DFT results

compound; symmetry; functional; result; observed
intermetallic PtPb₃Bi; P4₂/mnm; r2SCAN+rVV10; formation energy -0.16 eV per atom; -
RaBaFeMoO₆; F4̄3m; r2SCAN+U; net magnetic moment 0.00 μB per atom; -
cesium sodium ruthenium hydride Cs₃NaRuH₆; R3̄m; r²SCAN; calculated band gap 0.00 eV; -
potassium rhenium manganese hydride K₂ReMnH₆; Fm3̄m; r²SCAN; "density 4.64 g/cm³; cohesive energy 2.60 eV/atom"; -
intermetallic LuYMn₂Co₈; P6/mmm; r²SCAN; "density 8.28 g/cm³; energy above competing phases 33 meV/atom; cohesive energy 4.51 eV/atom; states at Fermi level 0.61 per eV per atom"; -
intermetallic CsPt₃Pb; Cmcm; r²SCAN; formation energy -0.18 eV per atom; -
intermetallic Pt₂Al; P6̄2m; GGA-PBE; formation energy -0.73 eV per atom; Pt2Al (Pmma): formation enthalpy -264 kJ/mol (quoted from the de Boer 1988 and Pretorius 1991 compilations)
Eu₄As₂O; I4/mmm; r²SCAN; bulk modulus 56 GPa; -